First-principles data

1. MoPt (P-6m2): DFT-PBE volume 15.6 Å³ per atom
2. SrCu2O3 (Cmmm), -3% biaxial strain in the (001) plane: DFT-PBE volume 13.1 Å³ per atom
3. ZnHgCdS3 (P3m1, #156): DFT-PBE volume 24.3 Å³ per atom
4. Sm2NiRuO6 (P21/c): PBE+U volume 12.0 Å³ per atom
5. NbCs3O8 (I-42m, #121): MACE-MPA-0 (machine-learned potential) volume 20.0 Å³ per atom
6. B2 cobalt monoaluminide (Pm-3m, #221): PET-OMAD-S (machine-learned potential) volume 11.2 Å³ per atom
7. HfTiCrN3 (Imm2, #44): DFT-PBEsol volume 9.8 Å³ per atom
8. spinel zinc thiochromite: DFT-PBEsol volume 17.2 Å³ per atom [measured: volume = 17.72 Å³/atom (diffraction)]
9. CaMg2SrH8 (P-3m1, #164): DFT-PBE volume 16.7 Å³ per atom
10. L12 Pt3Y (Pm-3m, #221): r2SCAN+rVV10 volume 17.1 Å³ per atom [measured: volume = 16.93 Å³/atom (diffraction)]
11. AgRbBr2 (P-3m1, #164): DFT-PBE volume 32.5 Å³ per atom
12. ordered GaP0.5As0.5 (P3m1, #156), (0001) in-plane biaxial strain of +3%: PET-MAD-S 1.6 (machine-learned potential) volume 22.5 Å³ per atom